Calculated properties

[r2SCAN meta-GGA] Li2Pd2Se (space group Pn-3m): bulk modulus = 63 GPa
[r2SCAN meta-GGA] Co6GeSi (space group Pmmn): net magnetic moment = 1.07 μB per atom
[an optimally tuned hybrid with spin-orbit coupling] Ba3BeO4 (space group R-3c): calculated band gap = 4.98 eV
[r2SCAN+U+rVV10] LiCrF6 (space group P-1): shear modulus = 13 GPa, Young's modulus = 32 GPa
[r2SCAN meta-GGA] NaMg2AlB4 (space group P63/mmc): formation energy = -0.06 eV per atom
[r2SCAN+U] GeV2MoO10 (space group P4/n): swelling on filling with Li = 12.1 %, mean voltage on filling with Li = 2.89 V, energy above rivals once filled with Li = 77 meV per atom, Li atoms taken up per formula unit = 4, mean binding energy of Li in the voids = 2.89 eV
[r2SCAN meta-GGA] KTi12Ga3C6O6 (space group P-62m): shear modulus = 55 GPa, Young's modulus = 139 GPa
[r2SCAN meta-GGA] Ti3SiN2(10-12) (space group P63/mmc): surface energy = 2.02 J/m²
[r2SCAN meta-GGA] SrMg2F6 (space group P-31m): net magnetic moment = 0.00 μB per atom
[r2SCAN meta-GGA] Fe2O3(011) (space group Pnnm): ionization potential = 6.02 eV [experiment: Fe2O3 (hematite (alpha, corundum type), R-3c): ionisation energy 6.6 eV (film, photoelectron spectroscopy)]
[HSE06 hybrid DFT] Ca3CdO4 (space group I4/mmm): net magnetic moment = 0.00 μB per atom
[r2SCAN meta-GGA] B2 NiAl(211) (space group Pm-3m), spin-unpolarized: work function = 4.69 eV [experiment: NiAl (CsCl structure (B2), Pm-3m): work function 4.81 eV ((110) face, photoemission low-energy cutoff)]
[r2SCAN+rVV10] LiInHfS4 (space group P4122): bulk modulus = 60 GPa
[r2SCAN meta-GGA] Zn2ScAlO5(21-30) (space group P63/mmc): surface energy = 1.30 J/m²
[r2SCAN meta-GGA] D8₈ Mn5Si3(0001) (remark: on (0001), with the saddle 0.05 eV below the gas): barrier to splitting gaseous NH3 in r2SCAN = 0.00 eV
[HSE06 hybrid DFT] GaCH3Te (space group C2): calculated least direct gap = 2.66 eV
[r2SCAN+rVV10] K6CdAs2Se (space group R-3m), neutral Se vacancy, Se-rich: formation energy = 4.17 eV
[r2SCAN meta-GGA] L12 Pd3Sn (space group Pm-3m): volume = 16.0 Å³ per atom [experiment: volume 15.61 Å³/atom (diffraction)]
[r2SCAN meta-GGA] BaSrCaH4Cl2 (space group I4mm): volume = 18.8 Å³ per atom
[r2SCAN meta-GGA] CrTaO4 (space group P-421m): bulk modulus = 236 GPa [experiment: CrTaO4 (alloy, P42/mnm): bulk modulus 181 GPa]
[r2SCAN meta-GGA] Zr6Ni16Si7 (space group Fm-3m), elements: metals: energy of the cheapest swap of two unlike atoms = 1.35 eV
[DFT (PBEsol)] Ni2In2Al (space group P-3m1): formation energy = -0.33 eV per atom
[r2SCAN meta-GGA] In2Ta4O11(11-26) (space group R-3c): surface energy = 0.81 J/m²
[r2SCAN+U] FeCr(PO4)2 (space group C2/m): shear modulus = 81 GPa, Young's modulus = 198 GPa
[r2SCAN meta-GGA] Ce4C3N (space group Pm-3m): net magnetic moment = 0.00 μB per atom
[r2SCAN+rVV10] K2MoO4 (space group C2/m): bulk modulus = 35 GPa
[r2SCAN meta-GGA] Ce8BiTh3O24 (space group P-3m1): shear modulus = 75 GPa, Young's modulus = 199 GPa
[r2SCAN+rVV10] Al2O3 (space group R-3m): density = 3.36 g/cm³, energy above competing phases = 246 meV/atom, cohesive energy = 6.33 eV/atom, states at Fermi level = 0.11 per eV per atom [experiment: Al2O3 (phase not stated): density 3.97 g/cm³ (298 K, fiber), cohesive energy 728.32 kcal/mol, or 6.3166 eV per atom (0 K)]
[r2SCAN meta-GGA] TaWMnSi6 (space group I4mm): shear modulus = 164 GPa, Young's modulus = 382 GPa
[r2SCAN meta-GGA] ScCoSb (space group F-43m): shear modulus = 61 GPa, Young's modulus = 150 GPa
[r2SCAN+rVV10] Na2Sr3NdCuZn4Si5 (space group R3m): shear modulus = 35 GPa, Young's modulus = 84 GPa
[r2SCAN meta-GGA] MgSc4Al6O16 (space group C2): bulk modulus = 177 GPa